First-principles data

Crystal  Space group  System  observed  Theory  Result
WPtCu  P4/nmm  -1% biaxial strain in the (110) plane  -  HISS+SOC  DOS within ~0.2 eV of E$_F$ 0.283 states/eV per atom; total energy per atom referenced to zero strain 2.331 meV per atom; average of the two in-plane principal stresses (tension taken as positive) -2.726 GPa
tetragonal ScAu$_2$Sn  P4/mmm, #123  -  -  DFT-PBEsol  bulk resistivity at room temperature 17.8 μΩ-cm
monoclinic MgCu$_2$SiSSe$_3$  Cm, #8  -  -  DFT (LDA)  formation enthalpy -0.60 eV atom⁻¹
Zr2SnPtS8  P3m1  -  -  r2SCAN+D3(BJ)  m$_e$* 0.63 m_0
Na2ZnSnSTe3  Cm  -  -  DFT-PBEsol  volume 32.2 Å³/atom
monoclinic PdAg$_4$Sn  C2/m, #12  -  -  BEEF-vdW  DOS within ~0.2 eV of E$_F$ 0.315 states/eV per atom
V4ZnC2S  P-6m2  -  -  SG4  DOS within ~0.2 eV of E$_F$ 0.679 states/eV per atom
tetragonal CsRbLi$_2$Se$_2$  P4mm, #99  -  -  r2SCAN+D3(BJ)-ATM  computed bandgap energy 3.00 eV
Ag3AuTeSe  R3  +1.6% biaxial strain in the (0001) plane, other dimensions held  -  DFT-r2SCAN  total energy per atom referenced to zero strain 3.210 meV per atom; average of the two in-plane principal stresses (tension taken as positive) 1.296 GPa
orthorhombic hafnium germanate  Cmmm, #65  -  -  rSCAN  m$_e$* 0.37 m_0
orthorhombic palladium monotelluride  Cmcm, #63  -  PdTe (P63/mmc): volume 21.17 Å³/atom (diffraction)  PET-MAD-S 1.6 (machine-learned potential)  volume 21.9 Å³/atom
Ag2LaPtGa  I4mm  -  -  DFT-PBEsol  bulk resistivity at room temperature 21.7 μΩ-cm
trigonal Al$_2$GaP$_3$Ge$_3$S$_3$  P31m, #157  -  -  rVV10  volume 22.6 Å³/atom
orthorhombic titanium trisulphide  Cmcm, #63  ε$_{biax}$ = +1.5% in the (010) plane  -  PET-MAD-S 1.6+D3(BJ) (machine-learned potential)  softest optical mode frequency at q = 0 (negative if unstable) 69.48 cm⁻¹
trigonal Al$_2$BAs$_3$  P3m1, #156  -  -  PBEsol on HSE06 bands + spin-orbit coupling  direction-averaged μ$_e$ at 300 K 1594 cm²/Vs; electron mobility perpendicular to the c axis at 300 K 2049 cm²/Vs; electron mobility along the c axis at 300 K 683.0 cm²/Vs; mean electron mobility in the plane of strain at 300 K 2049 cm²/Vs; electron drift mobility at 300 K, perpendicular to the strain plane 683.0 cm²/Vs; μ$_p$ at 300 K (isotropic average) 449.9 cm²/Vs
rhombohedral Hg$_3$CdSSe$_3$  R3m, #160  -  -  DFT-PBEsol  volume 22.0 Å³/atom